tetragonal Al3Co2 (I4/mmm, No. 139) (P = 4.5 GPa) was studied in PET-OMat-S (machine-learned potential), where its mean atomic volume equals 12.1 Å³ per atom.
β-O (R-3m) (+2% biaxial strain in the (0001) plane) was studied in r2SCAN+D3(BJ) (remark: doubtful: two programs disagree under rVV10), where its mean atomic volume equals 18.9 Å³ per atom.
Within DFT (PBEsol), cubic Ag3SO4F (P-43m, No. 215) (under biaxial strain of -1.2% in the (001) plane) is found to have a mean atomic volume of 13.5 Å³ per atom.
Within HSE06+D3(BJ), triclinic C10H4Cl5NO2S (P-1, No. 2) (-3% axial strain in the [001] direction) is found to have a mean atomic volume of 15.2 Å³ per atom. Experimentally, unstrained C10H4Cl5NO2S (P-1) has a volume of 15.86 Å³/atom (294 K, diffraction).
Within DFT (PBEsol), monoclinic CrRbSe2 (C2/c, No. 15) is found to have a mean atomic volume of 28.5 Å³ per atom.
monoclinic InSeS (P2_1/c, No. 14) was studied in PET-MAD-S 1.6 (machine-learned potential), where its mean atomic volume equals 26.3 Å³ per atom.
tetragonal AuUSb2 (P4/nmm, No. 129) was studied in DFT (r2SCAN) (remark: not the ground state), where its mean atomic volume equals 24.4 Å³ per atom.
Within DFT (r2SCAN), Mg3Sc2Co2 (C2/m) is found to have a mean atomic volume of 18.4 Å³ per atom.